Computed values

CaBiO₂Cl [R3̄m] was studied in r2SCAN+rVV10, where its computed excess of a free layer's least direct gap over its band gap equals 0.14 eV, its depth of a free layer's highest filled level below the vacuum's equals 6.76 eV, its step in the vacuum level across a free layer equals 4.32 eV, its computed excess of a free layer's band gap over the crystal's equals 0.71 eV and its net moment of a free layer equals 0 μB per nm².
antifluorite lithia was studied in DFT-r2SCAN, where its density equals 2.08 g/cm³, its energy above competing phases equals -734 meV/atom and its cohesive energy equals 3.98 eV/atom. In experiments on it, the density is 2.01 g/cm³ (288 to 293 K) and the cohesive energy is 4.04 eV per atom (cubic, atomization enthalpy at 298 K, thermochemical cycle).
molybdenum zinc boride (Mo₂Zn₃B₂) [Cmmm] was studied in r2SCAN+rVV10, where its volume equals 12 Å³/atom.
Within DFT-PBE, CsIr₂AsP [I4mm] is found to have a formation energy of -0.6 eV/atom.
Within VASP (PBEsol), GaAs containing 10^17.9 Mg atoms/cm³, grown at 600 °C and anion richness 0.5 (0 = anion-poor, 1 = anion-rich) is found to have a log10 of the holes per cm³ of 17.85 and a supersaturation of -0.290 eV.
Within DFT-r2SCAN, Lu₂OCl₄ [P4₂/nnm] is found to have a volume of 23 Å³/atom.
Within r2SCAN+rVV10, rubidium cobalt oxide (RbCoO₂) [R3̄m] is found to have a density of 6.20 g/cm³, an energy above competing phases of 144 meV/atom and a cohesive energy of 4.22 eV/atom. Experimentally, RbCoO2 (orthorhombic, Pbca) has a density of 4.46 g/cm³ (powder, directly measured, not X-ray density).
TiBe [Pm-3m] (face: (1 0 0)) was studied in r2SCAN+rVV10, where its mean surface energy of the equilibrium shape equals 2.94 J/m², its flatness of the equilibrium shape equals 1, its elongation of the equilibrium shape equals 1, its sphericity of the equilibrium shape equals 0.98, its formation energy of a 5 nm particle equals 0.119 eV per atom and its share of the equilibrium shape on {100} equals 9 %.
barium gallium fluoride (BaGaF₅) [P2₁2₁2₁] was studied in NEVPT2, where its energy of Cr³⁺'s ⁴T2 band equals 2.04 eV and its energy of Cr³⁺'s ⁴T1(F) band equals 3.10 eV.
The (112̄0) face of dysprosium bismuth oxide (DyBi₃O₆) [R3̄] was studied in DFT-r2SCAN (remark: 4f levels left out), where its ionization energy equals 5.0 eV.
Within DFT-PBE, intermetallic Ba₂Ir(100) surface [I4/mcm] is found to have a work function of 2.3 eV.
Within DFT-r2SCAN, the (001) surface of ScCuGe2 [P4/nmm] (remark: on the Sc side of (001), nearest to Sc) is found to have an energy of NH3's fragments side by side in r2SCAN of -0.74 eV.
Within DFT-r2SCAN, palladium telluride (Pd₃Te₂) [Cmcm] is found to have a volume of 20 Å³/atom.
intermetallic YCo₃ [C2/m] was studied in DFT-r2SCAN, where its volume equals 15 Å³/atom. When YCo3 (R-3m) is measured, the volume is 14.79 Å³/atom (diffraction).
Within r2SCAN+rVV10, intermetallic Ti₃Pt(211) surface [Pm3̄n] is found to have a work function of 3.8 eV.
Si: the Si(001) surface with 1 C, 1 Si, 1 Sn and 2 H added, structure df902f was studied in DFT-r2SCAN, where its energy from the start equals -2.64 eV.
Within learned potential, on a structure that it relaxed and DFT didn't, the (100) surface of Cu2MnAl Heusler alloy [Fm-3m] is found to have an adsorption energy of Cl by a learned potential, which relaxed the structure of -1.72 eV, an adsorption energy of OH by a learned potential, which relaxed the structure of -1.29 eV and an adsorption energy of Cl less that of OH by a learned potential, which relaxed the structure of -0.42 eV.
Within band alignment in G0W0 (on r2SCAN's bands), the (0001) face of zinc dichloride (ZnCl₂) [R3̄m] is found to have an ionisation energy by G0W0 of 9.61 eV and an electron affinity by G0W0 at the most stable face of 2.86 eV.
intermetallic LaY₂Pt [Pnma] was studied in DFT-r2SCAN, where its volume equals 30 Å³/atom.
Within DFT-HSE06, strontium tin sulfide (Sr₃SnS) [Pnma] is found to have a computed band gap of 1.2 eV.
Within VASP (PBEsol), Zn-doped (10^15.3 cm⁻³) GaSb alloyed with 20% GaAs and grown at 550 °C with an anion share of 0.42 is found to have a log10 of the holes per cm³ of 18.58, an acceptor level of 0.0126 eV, a log10 of the compensating charge per cm³ of 12.42 and a supersaturation of -1.26 eV.
LaSbSe [I4/mmm] was studied in r2SCAN+rVV10, where its density equals 6.73 g/cm³, its energy above competing phases equals 20 meV/atom, its cohesive energy equals 5.00 eV/atom and its states at Fermi level equals 0.09 per eV per atom.
Within DFT-HSE06, Cs2Cu(SH)S [C2/m] is found to have a computed least direct gap of 2.65 eV.
intermetallic LiPtInGa [F4̄3m] was studied in DFT-r2SCAN, where its formation energy equals -0.6 eV/atom.